## Ba3GeO4 [Pm-3m]
PBEsol results
m_e*: 0.33 mₑ

## Ga2TeSe [R3m, rhombohedral]
SevenNet-0+D3(BJ) (machine-learned potential) results
cell volume per atom: 26.9 Å3/atom

## FeCoPtNi5 [P4/mmm, tetragonal], +2.4% uniaxial strain parallel to [110]
EAM (force field) results
cell volume per atom: 11.3 Å3/atom

## WMoGe2Si2 [Amm2, orthorhombic], ε_biax = +0.5% in the (001) plane
PBE results
unit-cell parameter a: 4.665 Å
b-axis length: 4.670 Å
unit-cell edge length c: 8.058 Å
density: 9.104 g/cm3
average nearest-neighbor distance ⟨d_NN⟩: 2.647 Å
shortest Mo nearest-neighbour distance: 2.661 Å

## RuCoIrSi6 [I4mm, tetragonal]
PET-OMat-S (machine-learned potential) results
formation enthalpy: -0.40 eV per atom

## CaCdF4 [P4/mmm, tetragonal], ε_biax = +0.8% in the (100) plane
LDA results
remark: doubtful
minimum optical phonon frequency ω_min at the Γ point (imaginary modes negative): 143.6 1/cm

## MnPtNi6 [P4/mmm, tetragonal], at 20 gigapascals
LDA results
density of states N(E) averaged over approximately E_F ± 0.2 eV: 1.650 states/eV per atom
spin polarisation near the Fermi level: -16.27 %
largest local spin magnetic moment μ_spin: 2.614 μB

## alpha-cristobalite silica [P4_12_12, tetragonal], shear strain of +1.5% between the [110] and [001] directions
non-SCC DFTB (tight binding) results
remark: without LO-TO splitting
highest-frequency Γ mode without LO–TO splitting: 1180 1/cm
measured: unstrained SiO2 (P41212): highest zone-centre phonon 1196 cm⁻¹ (powder, infrared spectroscopy)

## iron monoaluminide [Pm-3m, cubic], ε_biax = -2% in the (110) plane
PBEsol results
density: 6.152 g/cm3
average nearest-neighbor distance ⟨d_NN⟩: 2.415 Å
shortest Al nearest-neighbour distance: 2.415 Å
longest Al bond length in the first coordination shell: 2.466 Å
measured: unstrained FeAl (Pm-3m): density 5.56 g/cm³

## manganese telluride [Fm-3m, cubic], NM calculation
TPSS results
remark: doubtful: it includes the strain energy of another functional's geometry
ΔE vs. FM start: 1550 meV per Mn atom

## Zr3C2 [P6_3/mmc, hexagonal]
LDA results
remark: doubtful: it includes the strain energy of another functional's geometry
formation enthalpy: -0.78 eV per atom

## InGa3Te2Se2 [P3m1, trigonal]
PET-OMat-S+D3(BJ) (machine-learned potential) results
c44: 11.01 GPa
Voigt-Reuss-Hill Poisson ratio ν_VRH: 0.251